Simulation summary

rev-vdW-DF2 run on MgSn3O4 [I4mm, tetragonal] (remark: without LO-TO splitting) finished: highest zone-center phonon frequency = 562 cm-1
PET-MAD-S 1.6 (machine-learned potential) run on ordered Ba0.5Ca0.5Si2 [C222_1, orthorhombic] (remark: without LO-TO splitting) finished: highest zone-center phonon frequency = 417 cm-1
PBEsol run on NbWO4 [Cmmm, orthorhombic] (remark: without LO-TO splitting) finished: highest zone-center phonon frequency = 694 cm-1
PET-OMat-S (machine-learned potential) run on TiTaGe2Si2 [C2, monoclinic] (remark: without LO-TO splitting) finished: highest zone-center phonon frequency = 362 cm-1
LDA run on WGeSi [Cmcm, orthorhombic] (remark: without LO-TO splitting) finished: highest zone-center phonon frequency = 389 cm-1
PBE run on In4AlP3As2 [R3m, rhombohedral] (remark: without LO-TO splitting) finished: highest zone-center phonon frequency = 414 cm-1
PET-MAD-S 1.6 (machine-learned potential) run on Hg5SSe2Te2 [R3m, rhombohedral] (remark: without LO-TO splitting) finished: highest zone-center phonon frequency = 246 cm-1
PBEsol run on Ta2WN3 [P-62m] (remark: without LO-TO splitting) finished: highest zone-center phonon frequency = 679 cm-1
PET-OMAD-S+D3(BJ) (machine-learned potential) run on Bi2InSbTe6 [Pm, monoclinic] (remark: without LO-TO splitting) finished: highest zone-center phonon frequency = 156 cm-1
PBE run on RuNiGe2 [Pmn2_1, orthorhombic] (remark: without LO-TO splitting) finished: highest zone-center phonon frequency = 295 cm-1
PET-OMat-S (machine-learned potential) run on TaW2Mo2 [C2/m] (remark: without LO-TO splitting) finished: highest zone-center phonon frequency = 229 cm-1
PBEsol run on RuNiAl3 [I4mm] (remark: without LO-TO splitting) finished: highest zone-center phonon frequency = 426 cm-1
MACE-MPA-0 (machine-learned potential) run on AuCuSn2 [P-6m2, hexagonal] (remark: without LO-TO splitting) finished: highest zone-center phonon frequency = 203 cm-1
SevenNet-0 (machine-learned potential) run on Fe2PtPd [Pmmm] (remark: without LO-TO splitting) finished: highest zone-center phonon frequency = 178 cm-1
vdW-DF-C09 run on NbSn3S8 [P-3m1, trigonal] (remark: without LO-TO splitting) finished: highest zone-center phonon frequency = 335 cm-1
SevenNet-l3i5 (machine-learned potential) run on TaMoGe2Si2 [C2/m, monoclinic] (remark: without LO-TO splitting) finished: highest zone-center phonon frequency = 387 cm-1
SevenNet-l3i5 (machine-learned potential) run on Ag2NiSn [Pmn2_1, orthorhombic] (remark: without LO-TO splitting) finished: highest zone-center phonon frequency = 175 cm-1
LDA run on GeBi2Te4 [R3m, rhombohedral] (remark: without LO-TO splitting) finished: highest zone-center phonon frequency = 171 cm-1; vs lab value: GeBi2Te4 (R-3m): highest zone-centre phonon = 159.8 cm⁻¹ (single crystal, 4 K, Raman scattering)
PET-OMat-S (machine-learned potential) run on TaWGeSi3 [Amm2, orthorhombic] (remark: without LO-TO splitting) finished: highest zone-center phonon frequency = 367 cm-1
PBE run on Ru2PtNi [P4mm, tetragonal] (remark: without LO-TO splitting) finished: highest zone-center phonon frequency = 237 cm-1
PBE run on ordered Ta0.75Nb0.25C [P4/mmm, tetragonal] (remark: without LO-TO splitting) finished: highest zone-center phonon frequency = 637 cm-1
PBEsol run on Zn3SeTe2 [Imm2, orthorhombic] (remark: without LO-TO splitting) finished: highest zone-center phonon frequency = 215 cm-1
SevenNet-0 (machine-learned potential) run on YScN2 [C2/m, monoclinic] (remark: without LO-TO splitting) finished: highest zone-center phonon frequency = 612 cm-1
PET-OMat-S+D3(BJ) (machine-learned potential) run on ordered MoSe1.5Te0.5 [Cm, monoclinic] (remark: without LO-TO splitting) finished: highest zone-center phonon frequency = 336 cm-1